Computed values

formula  symmetry  case  method  calculated band gap [eV]  lab value
ordered In0.25Ga0.5Al0.25As  #38  -1% uniaxial strain along [100]  HSE  1.12  -
delta-GaSe  #186  +2% uniaxial strain along [11-20], other dimensions held  HSE06+D3(BJ)  1.64  GaSe (P63mc): band gap 2.3 eV (film, 3 layers, 77 K, scanning tunnelling spectroscopy)
RbPbSbCl6  P312  at 1 GPa  MVS  3.55  -
Bi2In2S  #166  -  HISS  0.00  -
BeCN2  I-42d  -  mBJ  5.59  -
Li3Sb  Pm-3n  -  GGA-PBEsol  0.43  Li3Sb (α, Na3As type, P63/mmc): band gap 1.0 eV (thermal gap, approximate)
NaLiPdF6  #149  -  HSE  4.47  -
AgCu2Al  #123  -  HSE  0.00  -
ScAlCO  #186  +1.6% uniaxial strain along [1-100], other dimensions held  GLLB-SC  2.49  -
RbNaAsH  P3m1  -  r²SCAN  1.18  -
beta-Cu2HgI4  I-42m  +3% uniaxial strain along [001]  HSE  1.88  Cu2HgI4 (I-42m): band gap 1.96 eV (film, optical measurement)
RbKLi2Te2  P4mm  -  HSE  3.15  -
Y3PtZn3Si2  P-62m  -  vdW-DF-cx  0.00  -
CsOsF6  #166  -  vdW-DF-C09  1.09  -
CaZnGe  #63  -  LDA  0.00  -
K4ZnSb2  R-3m  -  r²SCAN  1.32  -
YV2Ga2  #139  at 5 GPa  HSE  0.00  -
ordered Mo0.75W0.25O3  #1  -  HSE  2.84  -
HgPb2Sn2Te5  #44  -  HSE  0.00  -
MgCd2AsClI2  #6  -  DD-r2SCANH  2.57  -
ordered MgTe0.25Se0.75  #221  -  HSE  2.00  -
Li2AuGe  #216  -  optB88-vdW  0.00  -
Mo2In3Sb  #42  -  SOGGA11  0.00  -
CsCl2  #12  -  evGW0@r2SCAN  5.26  -